Simulation summary

Q: What does r²SCAN+D4 give for C15H14ON2 (P-1, triclinic)?
A: The density is 1.37 g/cm³ and the energy above competing phases is 151 meV/atom.

Task: estimate the r2SCAN result for Ni2CoSc4 (R-3m, rhombohedral) (remark: not an altermagnet).
Answer: spin polarisation of a current along its best direction 0.00 %, largest altermagnetic splitting 0.00 eV and mean altermagnetic splitting 0.000 eV

Task: estimate the r²SCAN+DMFT at 600 K with a fixed double counting result for Mn8Si2B3 (Pmmn, orthorhombic).
Answer: magnetic ions' share of the states at the poorer edge of the gap by DMFT, taken as 0 if there is no gap or a wide band sets it 0.00 %

Task: estimate the r2SCAN result for a (210) slab of Ir2LiSi (Fm-3m, cubic).
Answer: work function 3.94 eV

Q: What does r²SCAN+rVV10 give for BiTl2SbTe4 (R-3m, rhombohedral)?
A: The volume is 34.0 Å³ per atom.

Q: What does HSE06 give for RuCa2H4 (Cmcm, orthorhombic)?
A: The theoretical band gap is 1.27 eV.

Task: estimate the r²SCAN+U result for rosiaite-type MnSb2O6.
Answer: magnetic moment 0.00 μB per atom
In experiments on MnSb2O6 (P-31m), the saturation moment per atom is 0.5444 μB (powder, in a saturating field, 2.4 K, pulsed-field magnetisation up to 25 T).

Q: What does r2SCAN give for BaBe(PO4)F (Cc)?
A: The formation energy is -3.18 eV per atom.